First-principles data

anatase TiO2 (I41/amd), -0.5% uniaxial strain along [100]
functional: HSE06
calculated direct gap E_g,dir: 4.064 eV
median of the optical transition energies: 8.065 eV
strain energy per atom: 0.244 meV atom⁻¹
uniaxial normal stress (compression negative): -1.271 GPa
experimental value: unstrained TiO2 (anatase, I41/amd): smallest direct gap 3.98 eV (experiment quoted from earlier work)